{"formula": "CdSbI", "sg": "P21/m", "xc": "HISS+SOC", "calculated lowest direct bandgap [eV]": 0.831}
{"formula": "CsTl4I5(001)", "sg": "Immm", "case": "d_slab = 12.5 Å", "xc": "hybrid DFT (HSE06)", "calculated lowest direct bandgap [eV]": 3.359}
{"formula": "Rb2PdH4(100)", "sg": "I4/mmm", "case": "d_slab = 9.0 Å", "xc": "GW (G₀W₀@r2SCAN)", "calculated lowest direct bandgap [eV]": 5.178}
{"formula": "Rb2NaRhBr6", "sg": "P-3m1", "xc": "hybrid DFT (HSE06)", "calculated lowest direct bandgap [eV]": 3.198}
{"formula": "GeTe2", "case": "thin (001)-oriented layer, thickness of about 12 Å, with substitution of the outermost Te by Se", "xc": "hybrid DFT (HSE06)", "calculated lowest direct bandgap [eV]": 0.918}
{"formula": "SiP", "sg": "R3m", "observed": "SiP (Cmc21): band gap = 1.71 eV", "xc": "rVV10", "calculated lowest direct bandgap [eV]": 1.977}
{"formula": "Pt2S3Se", "sg": "C2/m", "xc": "DFT (LDA)", "calculated lowest direct bandgap [eV]": 1.012}
{"formula": "Bi3Sb3S4Te5", "sg": "P1", "case": "two-dimensional (2D) nanosheet, 2-layer", "xc": "SCAN", "calculated lowest direct bandgap [eV]": 0.485}